Computed values

compound & space group & case & method & result & lab value \\
\hline
ordered ScIn$_{0.5}$Ga$_{0.5}$S$_{3}$ & Cm & - & GGA-PBEsol & harmonic average of the effective mass of holes over crystal directions 0.665 m₀ & - \\
ordered Sn$_{0.25}$Si$_{0.25}$Ge$_{0.5}$ & Pm & +0.75% isotropic strain within the (100) plane & PW91 & density of states within about 0.4 eV of the Fermi energy 0.063 states/eV per atom & - \\
delta-tungsten mononitride & P$\bar{6}$m2 & - & GGA-PBE & density of states within about 0.2 eV of the Fermi energy 0.530 states/eV per atom; average Fermi velocity 6.909 10⁵ m/s; Voigt–Reuss–Hill shear modulus 165.3 GPa; E$_{Hill}$ 432.5 GPa; c$_{11}$ 646.0 GPa; c$_{12}$ 189.5 GPa & WN (phase not stated): Young's modulus 390 GPa (single crystal) \\
TaZr & P$\bar{3}$m1 & - & r²SCAN & density 11.01 g/cm^3; average distance from each atom to its closest neighbor 3.000 Å; cell parameter a 3.000 Å; cell parameter along the c axis 10.54 Å; ⟨d⟩ from the Zr site to its 12 NNs 3.110 Å & - \\
MnSb$_{2}$F$_{12}$ & - & free-standing 2D crystal, uniaxial strain of -0.75% in the sheet plane, transverse to the shortest primitive vector & r²SCAN & cell parameter a 5.123 Å; lattice parameter b 5.513 Å; average distance from each atom to its closest neighbor 1.910 Å; vertical distance between the top and bottom atoms 7.410 Å; shortest Mn–X distance (X in the first shell) 2.109 Å; maximum first-shell Mn–neighbour separation r$_{max}$ 2.114 Å & - \\
body-centered cubic tantalum & - & - & GGA-PBE & c$_{44}$ 76.38 GPa & C44 81.8 GPa (bcc, single crystal, 300 K, adiabatic) \\
LaCuOSe & P4/nmm & - & WC & theoretical band gap 1.46 eV & band gap 2.8 eV (powder, diffuse reflectance absorption edge) \\
SnVS$_{2}$Se$_{2}$ & - & free-standing 2D crystal, +1.5% in-plane uniaxial strain perpendicular to the shortest lattice vector, other dimensions fixed & AM05 & density of states within about 0.2 eV of the Fermi energy 0.503 states/eV per atom; near-E$_{F}$ spin polarization 53.28 %; largest atomic spin magnetic moment 0.918 μ_B & - \\